Computed values

Q: What does PW91 give for rock-salt CaTe (Fm-3m)?
A: The cell volume per atom is 32.6 Å³/atom.
Experiment gives it a volume of 31.93 Å³/atom (diffraction).

Task: estimate the PET-OMAD-S (machine-learned potential) result for rubidium silver chloride (RbAg3Cl4) (Pm-3m, cubic).
Answer: Debye temperature from elastic constants 169.0 K